First-principles data

HSE06@PBE predicts that perovskite KZnF3 (Pm-3m) (+2.4% biaxial strain in the (110) plane) has a calculated smallest direct gap of 7.514 eV.

MACE-MPA-0 (machine-learned potential) gives CaMg2Au2 (#139) a volume of 22.8 Å³/atom.

DFT (r2SCAN) predicts that MnAl12 (Im-3) (-0.75% biaxial strain in the (001) plane) has a density of states within about 0.4 eV of the Fermi level of 0.263 states/eV per atom, an energy relative to the unstrained cell of 1.240 meV/atom and a mean in-plane stress, positive in tension of -1.750 GPa.

rev-vdW-DF2 predicts that CH2N4 (#1) (remark: doubtful) has a hole mass (harmonic mean over directions) of 2.553 m_e.

hybrid DFT (HSE06) gives Ba3Sr2Nb4O15 (P3m1) a lattice constant a of 5.737 Å, a lattice constant c of 11.69 Å, a density of 5.972 g/cm³ and a mean distance to the nearest neighbour of 2.070 Å.

HSE06@PBE predicts that ordered Sn0.25Si0.75O2 (#10) has a calculated smallest direct gap of 5.096 eV.

Experiment gives unstrained MnPd (Pm-3m) a volume of 15.63 Å³/atom (diffraction). DFT (PBEsol) predicts that B2 MnPd (#221) (-3% biaxial strain parallel to (111)) (remark: not the ground state) has a volume of 13.9 Å³/atom.

rev-vdW-DF2 predicts that VHfCN (#160) (ε_[1-100] = -1.5%, uniaxial) has a density of states within about 0.2 eV of the Fermi level of 0.442 states/eV per atom and a mean Fermi velocity of 4.004 10⁵ m/s.

MACE-MPA-0 (machine-learned potential) gives Fe3Co2PdNi6 (#25) a formation energy of -0.06 eV/atom.

revTPSS predicts that Y2TeO6 (#121) has an electron effective mass of 0.62 m_e.

MACE-MPA-0 (machine-learned potential) gives Sm2Cu2In (#65) a formation energy of -0.37 eV/atom.

optB88-vdW predicts that PbSnS2 (#38) ((001)-plane biaxial strain: +2%, cell clamped out of plane) has a hole mass (harmonic mean over directions) of 0.252 m_e.

DFT-LDA predicts that C10H4Cl2N4Se4 (P21/c) (remark: doubtful) has a hole mass (harmonic mean over directions) of 2.345 m_e.

optB86b-vdW predicts that Rb2CsNbO4 (Aem2) (remark: doubtful: it includes the strain energy of another functional's geometry) has an energy relative to the I-42m order of 17.33 meV/atom.

DFT (r2SCAN) predicts that In2Sb2Al3As7 (R3m) has a calculated band gap of 0.00 eV.

DFT (r2SCAN) predicts that ordered ZnGe0.5Sn0.5As2 (#121) has a formation energy of -0.24 eV/atom.